First-principles data

monoclinic Ag2MoI4O14 (C2/c), using the r²SCAN-relaxed structure by PBE0 => theoretical minimum direct band gap 4.09 eV
orthorhombic CsTmCdTe3 (Cmcm), at the r2SCAN+rVV10 geometry by mTASK (remark: 4f levels left out) => theoretical minimum direct band gap 2.90 eV; vs experiment: band gap 2.01 eV (orthorhombic)
orthorhombic Ba5(BO3)3F (Pnma), using the r²SCAN-relaxed structure by PBEsol-1/2 => theoretical minimum direct band gap 6.97 eV; vs experiment: optical gap 5.42 eV (orthorhombic, Sr5(BO3)3F type, single crystal, 80 K, optical absorption)
monoclinic Li2MoO3(TeO3) (P21/c) by HSE06, corrected for spin-orbit coupling => theoretical minimum direct band gap 4.35 eV